{"compound": "LaCuSi", "space_group": "P63/mmc", "system": "-1.5% uniaxial strain along [11-20]", "method": "r²SCAN", "density of states within about 0.2 eV of the Fermi level [states/eV per atom]": 0.456, "energy relative to the unstrained cell [meV/atom]": 2.162, "uniaxial stress, positive in tension [GPa]": -1.967}
{"compound": "TiMoZnAl", "space_group": "Pmmm", "method": "HSE06", "density of states within about 0.2 eV of the Fermi level [states/eV per atom]": 0.309, "mean Fermi velocity [10⁵ m/s]": 6.051}
{"compound": "YAu2Si2", "space_group": "I4/mmm", "system": "+6.75% shear strain between [110] and [001]", "method": "r2SCAN+SOC", "density of states within about 0.2 eV of the Fermi level [states/eV per atom]": 0.232, "energy relative to the unstrained cell [meV/atom]": 17.24, "shear stress [GPa]": 4.414}
{"compound": "La2Pd2PBiO2", "space_group": "P4mm", "method": "r²SCAN", "density of states within about 0.2 eV of the Fermi level [states/eV per atom]": 0.473}
{"compound": "AgPt2Ga", "space_group": "I4/mmm", "system": "on the lattice of MgPt2Ga", "method": "MS2", "density of states within about 0.2 eV of the Fermi level [states/eV per atom]": 0.258, "mean Fermi velocity [10⁵ m/s]": 9.767}
{"compound": "Mn2AlB2 MAB phase", "space_group": "Cmmm", "method": "LDA", "density of states within about 0.2 eV of the Fermi level [states/eV per atom]": 0.627, "spin polarisation near the Fermi level [%]": 21.04, "largest spin moment on one atom [μB]": 0.344, "lab value": "ordered moment = 0.71 μB (for Mn, at 1.6 K, by neutron diffraction)"}
{"compound": "Ca2ZnGa", "space_group": "Fm-3m", "system": "on the lattice of Ca2AuGa", "method": "PBEsol+D3", "density of states within about 0.2 eV of the Fermi level [states/eV per atom]": 0.551, "mean Fermi velocity [10⁵ m/s]": 6.736}
{"compound": "Sr2Zn4AlInSi2", "space_group": "C2", "method": "rMS-RPBEl", "density of states within about 0.2 eV of the Fermi level [states/eV per atom]": 0.223}
{"compound": "bcc V", "method": "AM05", "density of states within about 0.2 eV of the Fermi level [states/eV per atom]": 1.717, "mean Fermi velocity [10⁵ m/s]": 4.096, "Drude plasma energy (mean over directions) [eV]": 8.378, "resistivity times mean free path, ρλ (mean over directions) [10⁻¹⁶ Ω m²]": 3.413, "lab value": "plasma energy = 4.92 eV (from infrared Drude fit, optical)"}
{"compound": "ThCr2Si2-type LaCo2P2", "system": "at 2 GPa", "method": "r²SCAN", "density of states within about 0.2 eV of the Fermi level [states/eV per atom]": 0.586, "spin polarisation near the Fermi level [%]": 21.88, "largest spin moment on one atom [μB]": 0.675, "lab value": "LaCo2P2 (I4/mmm) at ambient pressure: ordered moment = 0.46 μB (single crystal, for Co, 2 K, spontaneous magnetisation per Co)"}
{"compound": "Ca2Hg2SiGe", "space_group": "P-6m2", "method": "HSE12+SOC", "density of states within about 0.2 eV of the Fermi level [states/eV per atom]": 0.141}
{"compound": "MgScZn2", "space_group": "Fm-3m", "method": "LDA", "density of states within about 0.2 eV of the Fermi level [states/eV per atom]": 0.355, "mean Fermi velocity [10⁵ m/s]": 7.034}
{"compound": "Rh2Cu3", "space_group": "R-3m", "system": "on the lattice of Au2Cu3", "method": "LDA", "density of states within about 0.2 eV of the Fermi level [states/eV per atom]": 1.218, "spin polarisation near the Fermi level [%]": -43.25, "largest spin moment on one atom [μB]": 0.758}
{"compound": "NaO3", "space_group": "P21", "method": "HSE06", "remark": "doubtful: it relaxed to a cell whose proportions differ from the given one's by over 8%", "density of states within about 0.2 eV of the Fermi level [states/eV per atom]": 0.504}
{"compound": "Cd2HfZn3", "space_group": "P4/mmm", "system": "on the lattice of Mg2HfZn3", "method": "mBEEF", "density of states within about 0.2 eV of the Fermi level [states/eV per atom]": 0.290}
{"compound": "Ba2Sb", "space_group": "Fm-3m", "system": "on the lattice of Ba2As", "method": "AM05", "density of states within about 0.2 eV of the Fermi level [states/eV per atom]": 0.832, "mean Fermi velocity [10⁵ m/s]": 3.245}
{"compound": "VSb2", "space_group": "I4/mcm", "system": "on the lattice of FeSb2", "method": "r2SCAN+rVV10", "density of states within about 0.2 eV of the Fermi level [states/eV per atom]": 0.716}
{"compound": "Li2Hg2PSb", "space_group": "R3m", "system": "-1.5% uniaxial strain along [1-100], other dimensions held", "method": "OFR2", "density of states within about 0.2 eV of the Fermi level [states/eV per atom]": 0.080}
{"compound": "Ru", "space_group": "Fmm2", "method": "PBEsol", "density of states within about 0.2 eV of the Fermi level [states/eV per atom]": 0.769, "mean Fermi velocity [10⁵ m/s]": 5.922, "energy relative to the hcp structure [meV/atom]": 119.2}
{"compound": "RuNiIr", "space_group": "I4mm", "method": "HSE06", "density of states within about 0.2 eV of the Fermi level [states/eV per atom]": 0.735, "mean Fermi velocity [10⁵ m/s]": 5.733}
{"compound": "CrB-type NbB", "system": "+4.5% biaxial strain in the (010) plane, other dimensions held", "method": "r²SCAN", "density of states within about 0.2 eV of the Fermi level [states/eV per atom]": 0.231, "mean Fermi velocity [10⁵ m/s]": 5.494, "energy relative to the unstrained cell [meV/atom]": 89.13, "mean in-plane stress, positive in tension [GPa]": 25.10}
{"compound": "IrPt", "space_group": "R-3m", "method": "LDA", "density of states within about 0.2 eV of the Fermi level [states/eV per atom]": 1.263, "mean Fermi velocity [10⁵ m/s]": 4.576}
{"compound": "LaAuSn", "space_group": "P63mc", "method": "vdW-DF", "remark": "doubtful: the average over energy may be far from the value at the Fermi level itself, and can even change the other way", "density of states within about 0.2 eV of the Fermi level [states/eV per atom]": 0.269}
{"compound": "Cu2Ag2SnSb", "space_group": "P4mm", "method": "LDA", "density of states within about 0.2 eV of the Fermi level [states/eV per atom]": 0.290}